Computed values

We ran r²SCAN+D3(BJ) on a (0001)-oriented surface of alpha-quartz silica (10.9 Å film) and found that its ionization potential (IP) is 8.69 eV. Measurements on SiO2 (amorphous) find an ionisation energy of 9.4 eV.
We ran DFT (PBE) on ordered Li₄Au₂GaAs₀.₅P₀.₅ (space group Pm) (remark: doubtful: it includes the strain energy of another functional's geometry) and found that its formation enthalpy is -0.52 eV per atom.
When the V_Mg⁰ defect in ordered Mg₀.₅Cd₀.₅F₂ (space group P4/mmm) (24-atom cell, from the pure elements) is calculated with DFT (PBE), the E_f is 11.39 eV.
When ordered W₀.₅Mo₀.₅STe (space group Pm) is calculated with vdW-DF-C09, the DOS within ~0.4 eV of E_F is 0.308 states/eV per atom.
We ran DFT (PBEsol) on InAl₃Ga₂N₆ (space group P1) and found that its average volume per atom is 11.5 Å³ per atom.
When a (112̄0)-oriented surface of PbGeSi₄ (space group P3m1) (6.1 Å film) is calculated with r2SCAN meta-GGA, the vacuum work function is 4.64 eV.
When a film with its surfaces parallel to the (101̄0) planes of Ru (ruthenium) (about 12 Å thick, with Cu for the outermost Ru) is calculated with DFT-LDA, the vacuum work function is 5.33 eV.
When a (100)-oriented surface of VCoSi (space group Pnma) (11.8 Å film) is calculated with PET-OMat-S (machine-learned potential), the E_surf is 3.05 J/m^2.
When TiWTaC₃ (space group Pm) is calculated with MS2, the DOS within ~0.4 eV of E_F is 0.356 states/eV per atom.
We ran DFT (PBE) on a (010)-oriented surface of CoWP (space group Pnma) (7.5 Å film) and found that its vacuum work function is 4.81 eV.
We ran r2SCAN meta-GGA on Cd4S3Te (space group R-3m) and found that its lattice constant a is 3.954 Å, its unit-cell edge length c is 39.22 Å, its density ρ is 6.319 g/cm3, its avg. NN distance r_NN is 2.775 Å and its minimum atomic pair distance r_min is 2.742 Å.
When a 2D slab of ordered GeS₀.₅Se₀.₅ (space group P2₁/m) (4 layers) is calculated with DFT-LDA, the ionization potential (IP) is 4.65 eV. Experiment gives GeS0.5Se0.5 (alloy, Pnma) an ionisation energy of 5.6 eV (XPS).
When CuNiZn2S8 (space group P-1) is calculated with PET-OMat-S (machine-learned potential), the isotropic aggregate V_S is 2.844 km/s and the elastic Debye temperature θ_D is 369.3 K.
We ran r²SCAN+D3(BJ) on a 2D slab of rhombohedral antimony triiodide (space group R3̄) (2 layers) and found that its avg. NN distance r_NN is 3.012 Å, its thickness t measured between outermost atomic centres is 10.54 Å and its average spacing between adjacent layers is 6.986 Å.
When a (010)-oriented surface of ordered PtGe₀.₅Si₀.₅ (space group Pmc2₁) (12.0 Å film) is calculated with PET-OMat-S (machine-learned potential), the E_surf is 1.48 J/m^2.
When the V_Si⁰ defect (site 1 of 2) in ordered Hf₀.₅Zr₀.₅SiO₄ (space group I4̄m2) (36-atom cell) is calculated with DFT (PBEsol), the total spin moment m_s of the cell is 4 μB and the largest local spin magnetic moment μ_spin is 0.786 μB.